| crystal | space group | system | theory | remark | result | observed |
|---|---|---|---|---|---|---|
| AsI3 | C2/c | - | r²SCAN+D4 | - | density ρ 4.74 g cm⁻³; energy above the lowest-energy combination of other phases 5 meV atom⁻¹ | AsI3 (hexagonal, R-3): density 4.73 g/cm³ (298 K) |
| MnBaCs<sub>4</sub>Se<sub>4</sub> | I-4 | - | GGA-PBE | - | maximum atomic magnetic moment μ<sub>max</sub> 4.17 μ_B; saturation magnetisation μ_0M_s 0.00 T; lowest energy among non-FM spin configurations, referenced to FM -1 meV per magnetic atom | - |
| SrCa3MnO5 | P21/m | - | r²SCAN+U | - | formation energy -2.93 eV atom⁻¹ | - |
| NiZrS2 | P3m1 | - | HSE | - | theoretical VBM–CBM gap 0.54 eV | - |
| Ba<sub>4</sub>S<sub>3</sub>Cl<sub>2</sub> | R-3m | - | G0W0@r²SCAN | - | offset of the lowest direct bandgap above the fundamental bandgap in one-shot GW before excitonic corrections 0.14 eV | - |
| CH<sub>3</sub>BF<sub>2</sub> | P2<sub>1</sub>/m | - | r²SCAN+D4 | - | density ρ 1.47 g cm⁻³; energy above the lowest-energy combination of other phases 4 meV atom⁻¹ | - |
| Ru<sub>3</sub>CeSi<sub>2</sub> | Cccm | - | r²SCAN | - | theoretical VBM–CBM gap 0.00 eV | Ru3CeSi2 (P6/mmm): band gap 0 eV (a metal, no gap) |
| LiB<sub>3</sub>O<sub>5</sub> | P2<sub>1</sub> | - | r²SCAN | - | volume 7.2 Å3/atom | LiB3O5 (Pna21): volume 9.02 Å³/atom (148 K, diffraction) |
| Ba<sub>9</sub>Hf<sub>7</sub>O<sub>25</sub>H<sub>4</sub> | P1 | - | HSE | - | volume 14.1 Å3/atom | - |
| Li3Mn2RhP3 | P4/nmm | - | r²SCAN | - | magnetic moment 0.00 μB/atom | - |
| InPt<sub>2</sub>Th<sub>2</sub> | P4/mbm | - | GGA-PBE | - | volume 24.4 Å3/atom | - |
| YFe2Rh3Sb3 | Imm2 | - | r²SCAN | - | volume 19.9 Å3/atom | - |
| Mn(HF2)2 | Fddd | - | r²SCAN+U+rVV10 | - | maximum atomic magnetic moment μ<sub>max</sub> 4.36 μ_B; saturation magnetisation μ_0M_s 0.00 T; lowest energy among non-FM spin configurations, referenced to FM -8 meV per magnetic atom | - |
| Bi<sub>2</sub>Ni<sub>3</sub>S<sub>2</sub> | I2<sub>1</sub>3 | - | r²SCAN | - | density ρ 8.56 g cm⁻³; E<sub>coh</sub> per atom 3.81 eV atom⁻¹; total density of states (TDOS) at E<sub>F</sub> 0.238 per eV per atom | Bi2Ni3S2 (parkerite, Pmc21): density 8.4 g/cm³ |
| FeO | C2/c | - | r²SCAN+U | - | theoretical minimum direct band gap 1.57 eV | - |
| CoNaN | Cmcm | - | r²SCAN | - | theoretical minimum direct band gap 1.02 eV | - |
| Be4ReN5 | Cc | - | HSE | - | theoretical minimum direct band gap 2.52 eV | - |
| AgI | P6<sub>3</sub>cm | - | r²SCAN+rVV10 | - | shear modulus μ 4 GPa; elastic modulus 12 GPa | AgI (β, P63mc): shear modulus 4.4 GPa, Young's modulus 12 GPa |
| Y3ScO6 | R-3 | temperature: 2400 | PET-MAD, by classical dynamics at 300 K | - | coefficient of linear thermal expansion (CLTE) at 300 K from MD simulations using a universal machine-learning potential 9.1 ppm/K | - |
| TlRh<sub>6</sub>NdB<sub>2</sub> | Fm-3m | - | GGA-PBEsol | 4f moments left out | magnetic moment 0.00 μB/atom | - |
| ScCdKTe<sub>3</sub> | Cmcm | - | r²SCAN | - | theoretical VBM–CBM gap 1.34 eV | - |
| Pd<sub>10</sub>Hf<sub>9</sub> | P4/mmm | - | r²SCAN | - | density ρ 12.40 g cm⁻³; E<sub>coh</sub> per atom 5.66 eV atom⁻¹; total density of states (TDOS) at E<sub>F</sub> 0.58 per eV per atom | - |
| CuLi<sub>7</sub>F<sub>9</sub> | Fmm2 | - | r²SCAN | - | volume 8.8 Å3/atom | - |
| LaLiAs<sub>2</sub> | P4/nmm | - | GGA-PBE | - | density ρ 5.56 g cm⁻³; energy above the lowest-energy combination of other phases 1 meV atom⁻¹; E<sub>coh</sub> per atom 3.99 eV atom⁻¹; total density of states (TDOS) at E<sub>F</sub> 0.20 per eV per atom | - |